Simulation summary

vanthoffite Na6MgS4O16
functional: r²SCAN
average volume per atom: 12.3 Å³/atom
lab value: volume = 12.57 Å³/atom (diffraction)

Ni6MnZr (P4/mmm)
functional: r²SCAN
ħω_p: 3.46 eV
root-mean-square Fermi velocity: 3.29 ×10⁵ m/s
ρ0λ product: 17.3 ×10⁻¹⁶ Ω m²
minimum plasma energy ħω_p: 2.24 eV
highest plasma frequency ωp in any direction: 3.93 eV
ρλ product along the best axis: 14.1 ×10⁻¹⁶ Ω m²

MnGeF6 (Fm-3m)
functional: r2SCAN+U
crystal density: 3.38 g cm⁻³

C10H17ON (P1)
functional: r2SCAN+rVV10
occupation n_2p per C atom: 3.0
DOS-weighted average of E − E_VBM over occupied C 2p states: -3.97 eV
occupation n_1s per H atom: 0.7
DOS-weighted average of E − E_VBM over occupied H 1s states: -4.47 eV
occupation n_2p per O atom: 4.8
DOS-weighted average of E − E_VBM over occupied O 2p states: -2.80 eV

CdHCl3 (P2_1/m)
functional: r2SCAN+rVV10
electron effective mass mn* (density of states): 0.43 mₑ
NC (300 K): 7.1e+18 cm⁻³
energy separation to the next conduction band: 0.59 eV
mh: 1.8 mₑ
density of states effective mass of holes: 3.0 mₑ
VB effective density of states at 300 K: 1.3e+20 cm⁻³

Zn5PtLa2 (Cmcm)
functional: r²SCAN
energy width ΔE of the hyperbolic window: 0.00 eV
mean ε2 over 800–2500 nm (interband only, no Drude term): 57

PaTl2Cl6 (P2_1/c)
functional: HSE
calculated band-gap energy: 3.31 eV

YLa2As3 (P-3m1)
functional: r2SCAN+rVV10
occupation n_5d per La atom: 1.9
occupation n_4f per La atom: 0.2
centre of gravity of the occupied La 4f states with respect to the Fermi energy: -1.27 eV
occupation n_4d per Y atom: 1.8
occupation n_4s per As atom: 1.5
centre of gravity of the occupied As 4s states with respect to the Fermi energy: -9.77 eV